[PBE+D3(BJ)] Hf2ZrS5Se (No. 156): volume per atom = 22.1 Å³/atom
[DFT (LDA)] ordered Hf0.5Ti0.5O2 (No. 119): volume per atom = 12.3 Å³/atom
[DFT-PBEsol] Ta2O5 (Cmmm): volume per atom = 13.8 Å³/atom [lab value: Ta2O5 (Pmmm): volume 12.73 Å³/atom (diffraction)]
[WC] HfTiVN3 (No. 156) (remark: doubtful): volume per atom = 9.9 Å³/atom
[MACE-MPA-0+D3(BJ) (machine-learned potential)] CaAl2ZrO6 (No. 121): volume per atom = 9.9 Å³/atom
[PBE+U] K3CrV2O8 (No. 164): volume per atom = 15.3 Å³/atom
[DFT-r2SCAN] cubic perovskite cesium magnesium fluoride: volume per atom = 14.8 Å³/atom
[DFT-PBE] TiVC2 (R-3m): volume per atom = 9.5 Å³/atom
[DFT-r2SCAN] Cd2GaIn3O8 (No. 166): volume per atom = 13.4 Å³/atom
[DFT-PBEsol] ZnBi (No. 61), biaxially strained by +1.6% in the (001) plane: volume per atom = 26.7 Å³/atom [lab value: unstrained ZnBi (P63mc): volume 33.44 Å³/atom (diffraction)]
[DFT-PBEsol] InGa2Sb2As (P3m1), +1% biaxial strain in the (11-20) plane: volume per atom = 28.9 Å³/atom
[PET-OMat-S (machine-learned potential)] stannite copper cadmium tin selenide: volume per atom = 25.3 Å³/atom [lab value: volume 24.26 Å³/atom (diffraction)]
[PET-MAD-S 1.6 (machine-learned potential)] Pb2TiSnO6 (No. 123), 9 GPa: volume per atom = 12.3 Å³/atom
[DFT-PBEsol] h-magnesium oxide, 4 GPa: volume per atom = 10.8 Å³/atom [lab value: MgO (Fm-3m) at ambient pressure: volume 9.34 Å³/atom (diffraction)]
[PET-OMat-S (machine-learned potential)] rocksalt niobium carbide (No. 225): volume per atom = 11.4 Å³/atom [lab value: volume 11.16 Å³/atom (diffraction)]
[MACE-MPA-0+D3(BJ) (machine-learned potential)] La4S5O (Cm): volume per atom = 24.8 Å³/atom
[rVV10] PbSe (Cmcm): volume per atom = 29.3 Å³/atom [lab value: PbSe (Fm-3m): volume 28.45 Å³/atom (120 K, diffraction)]
[DFT-PBEsol] westerveldite (iron arsenide) (remark: not the ground state): volume per atom = 12.9 Å³/atom [lab value: volume 13.82 Å³/atom (diffraction)]
[PBE+U] Li2ZnFeF7 (No. 46): volume per atom = 12.7 Å³/atom
[PET-OMat-S (machine-learned potential)] HfNbAl6 (No. 12): volume per atom = 16.6 Å³/atom
[DFT-PBEsol] BaSrFeBiO6 (No. 216) (remark: not the ground state): volume per atom = 13.8 Å³/atom
[DFT-PBEsol] cubic perovskite GeTiO3: volume per atom = 11.3 Å³/atom
[DFT-PBE] B2 CoFe (Pm-3m), at 7.5 GPa: volume per atom = 11.2 Å³/atom [lab value: CoFe (Pm-3m) at ambient pressure: volume 11.66 Å³/atom (diffraction)]
[PET-OMat-S (machine-learned potential)] manganese dioxide (MnO2) (No. 102), uniaxially strained by -0.5% along [110]: volume per atom = 9.7 Å³/atom [lab value: unstrained MnO2 (P42/mnm): volume 9.25 Å³/atom (diffraction)]
[PBE+D3] Lu2SbBi (R-3m): volume per atom = 28.8 Å³/atom
[DFT-PBEsol] zinc sulfide (ZnS) (No. 186), biaxially strained by +0.8% in the (0001) plane: volume per atom = 19.4 Å³/atom [lab value: unstrained ZnS (16-layer polytype, P63mc): volume 19.78 Å³/atom (diffraction)]
[DFT-PBE] zinc-blende InAs (F-43m), +1% biaxial strain in the (110) plane: volume per atom = 29.8 Å³/atom [lab value: unstrained InAs (F-43m): volume 27.79 Å³/atom (diffraction)]
[DFT-PBEsol] B2 HfOs: volume per atom = 16.7 Å³/atom [lab value: volume 16.99 Å³/atom (diffraction)]
[PBE+D3(BJ)] GaS (R-3m): volume per atom = 21.8 Å³/atom [lab value: GaS (P63/mmc): volume 21.57 Å³/atom (diffraction)]
[DFT-PBEsol] Cu3In2AlO6 (No. 12), uniaxially strained by +1% along [100]: volume per atom = 12.5 Å³/atom
[DFT (LDA)] PtAg3 (No. 65): volume per atom = 15.6 Å³/atom
[DFT-PBE] Fe4PbGe6 (No. 121): volume per atom = 15.9 Å³/atom